Computed values

## Cs₂ReF₆ (No. 164)
HSE06 results
magnetization M: 0.33 Bohr magnetons per atom

## Mn3Al2Si (Cmmm)
LDA (VWN) results
magnetization M: 0.98 Bohr magnetons per atom

## SrPdFeP2 (F222)
PBEsol results
magnetization M: 0.00 Bohr magnetons per atom

## LaCrCl₂F₄ (No. 139), spins antiparallel between neighbouring (001) planes
PBEsol+U results
magnetization M: 0.00 Bohr magnetons per atom

## NiB₂O₄ (No. 15), AFM ↑↓↑↓
r²SCAN results
magnetization M: 0.00 Bohr magnetons per atom

## CrCo₇ (No. 123), -3% (001) biaxial strain
PBEsol+SOC results
remark: doubtful
magnetization M: 0.88 Bohr magnetons per atom

## Rb₃CrTe₄ (No. 217), -1.5% (001) biaxial strain
r2SCAN+rVV10 results
magnetization M: 0.12 Bohr magnetons per atom

## AmS2 (P21/m)
LDA results
remark: not the ground state
magnetization M: 0.00 Bohr magnetons per atom

## VReSe₂Te₂ (No. 187)
rev-vdW-DF2 results
magnetization M: 0.14 Bohr magnetons per atom

## MnSb₄Se₇ (No. 12), ↑↑ spin arrangement
LDA results
magnetization M: 0.41 Bohr magnetons per atom

## CrRhAs (No. 189), magnetic moments in a 120° arrangement
PBEsol results
magnetization M: 0.00 Bohr magnetons per atom

## YFe₄Cu₃O₁₂ (No. 204), noncoplanar tetrahedral spin state
LDA results
magnetization M: 0.00 Bohr magnetons per atom

## SnB₂VO₆ (No. 148), ε = -2.4% along [0001], all other strain components zero
HSE06 results
magnetization M: 0.10 Bohr magnetons per atom

## TiCo2Ge (Fm-3m)
SOGGA results
magnetization M: 0.50 Bohr magnetons per atom
lab value: saturation moment per atom = 0.485 μB (L2_1)

## RuGe₃O₈ (No. 71)
LDA results
magnetization M: 0.12 Bohr magnetons per atom

## MnF3 (Pm-3m), spins ferromagnetic
vdW-DF-cx results
magnetization M: 1.00 Bohr magnetons per atom

## LiMnAs (No. 129)
PBEsol results
magnetization M: 0.00 Bohr magnetons per atom

## TiScBr₆ (No. 148)
r²SCAN results
magnetization M: 0.12 Bohr magnetons per atom

## FeCoPdNi (P2/m), -0.5% biaxial strain in the (001) plane
WC results
magnetization M: 1.38 Bohr magnetons per atom
lab value: unstrained Fe0.25Co0.25Ni0.25Pd0.25 (alloy, Fm-3m): saturation moment per atom = 1.458 μB (50 K, isothermal magnetization curve)

## FeS (No. 194), using the VS cell parameters
r2SCAN+rVV10 results
magnetization M: 1.68 Bohr magnetons per atom

## Fe5Ga (P4/mmm)
r2SCAN+rVV10 results
magnetization M: 2.14 Bohr magnetons per atom

## FeIn₄ (No. 229)
HSEsol results
magnetization M: 0.55 Bohr magnetons per atom

## CaMn₂P₂ (No. 139), spins antiparallel between neighbouring (001) planes
r²SCAN results
magnetization M: 0.00 Bohr magnetons per atom

## TaMoCo₃Cu (No. 160)
LDA results
remark: doubtful: the result may owe much to the strain of another method's geometry
magnetization M: 0.31 Bohr magnetons per atom

## layered LiCrO₂, +1.6% axial strain in the [0001] direction
PBEsol results
remark: not the ground state
magnetization M: 0.75 Bohr magnetons per atom

## TaCo₅Zn₄ (No. 123), using the TaPd₅Zn₄ cell parameters
PBEsol results
magnetization M: 0.37 Bohr magnetons per atom

## Ca3Fe2O5Br2 (I4/mmm)
rev-vdW-DF2 results
magnetization M: 0.53 Bohr magnetons per atom

## TiFe₂In (No. 123)
PBEsol results
magnetization M: 0.26 Bohr magnetons per atom

## VSi₂C₃ (No. 36), Cmc21 ordering, 44% unlike pairs
optB86b-vdW results
magnetization M: 0.16 Bohr magnetons per atom

## Na₂Li₂IrO₄ (No. 12)
TASK results
magnetization M: 0.11 Bohr magnetons per atom

## Co₆PtNi (No. 12), -1.2% axial strain in the [100] direction
HSE06 results
magnetization M: 1.63 Bohr magnetons per atom

## YFe₃B₄O₁₂ (No. 155), under 16 GPa pressure
r²SCAN results
magnetization M: 0.75 Bohr magnetons per atom